| compound | symmetry | case | functional | remark | result | experimental value |
|---|---|---|---|---|---|---|
| GaAl4Sb5 | I-4m2, no. 119 | (100) face, 6.5 Å thick film | hybrid DFT (HSE06) | - | ionisation energy 5.2 eV | - |
| Au3In4 | I-43d | neutral In-on-Au antisite, 28-atom cell | DFT (PBEsol) | - | density of electronic states g(E) within roughly 0.4 eV on either side of the Fermi level 0.340 states/eV per atom | - |
| Ni4ZnAl | C2/m, no. 12 | (100) face, 7.6 Å thick film | DFT-LDA | doubtful: it includes the strain energy of another functional's geometry | E_surf 2.6 J/m2 | - |
| CsLaSTe | R3m | (11-20) surface, 6.7 Å film | HISS | - | CBM depth below vacuum 2.0 eV | - |
| FeCoAl2 | Fm-3m, no. 225 | (110) face, 4.0 Å thick film | hybrid DFT (HSE06) | doubtful | electron work function 4.6 eV | - |
| Cd3S2Te | P3m1, no. 156 | neutral missing sulfur atom (site 1 of 2), 24-atom simulation cell | r²SCAN+rVV10 | - | calculated largest gap near EF 0.503 eV; calculated HOMO-LUMO energy gap ΔEHL 0.503 eV | - |
| α-SrSiO3 | C2/c | Au substituting for Si (site 2 of 2), 1 in 6 | PBEsol+U | - | total magnetization of the cell 1 μ_B; maximum local spin moment 0.329 μ_B | - |
| RbHgSbSe3 | P21/c | (001) surface, 8.4 Å film | HISS | - | calculated electronic band gap 2.6 eV | bulk RbHgSbSe3 (P21/c): band gap = 1.7 eV (powder, diffuse reflectance) |
| HfZrTi2Se8 | C2/m, no. 12 | nanosheet, 1L | MS-PBEl | - | calculated direct band gap 0.181 eV | - |
| W5Mo4 | C2/m, no. 12 | (100) face, 18.9 Å thick film | hybrid DFT (HSE06) | - | density of electronic states g(E) within roughly 0.2 eV on either side of the Fermi level 0.628 states/eV per atom | - |
| La6OsI10 | P-1, no. 2 | - | hybrid DFT (HSE06) | - | lattice constant a 8.196 Å; lattice parameter b 10.00 Å; unit-cell parameter c 10.35 Å | - |
| PdCu3Au | Cm, no. 8 | - | DFT (r2SCAN) | - | formation energy -0.1 eV per atom | - |
| WOBr2I2 | C2/m, no. 12 | sulfur-on-bromine substitution, S doping level: 25% | r²SCAN+rVV10 | doubtful | density of electronic states g(E) within roughly 0.4 eV on either side of the Fermi level 0.542 states/eV per atom | - |
| Sb2S3 | P-1 | sheet, 2 layers | rVV10 | - | average electron effective mass 0.68 m_e | - |
| Ag2Zn5Al | I4/mmm, no. 139 | neutral missing silver atom, 32-atom simulation cell | DFT (r2SCAN) | - | density of electronic states g(E) within roughly 0.4 eV on either side of the Fermi level 0.279 states/eV per atom | - |
| PdAu6In2 | C2/m, no. 12 | (010) face, 8.2 Å thick film | DFT (r2SCAN) | - | electron work function 4.7 eV | - |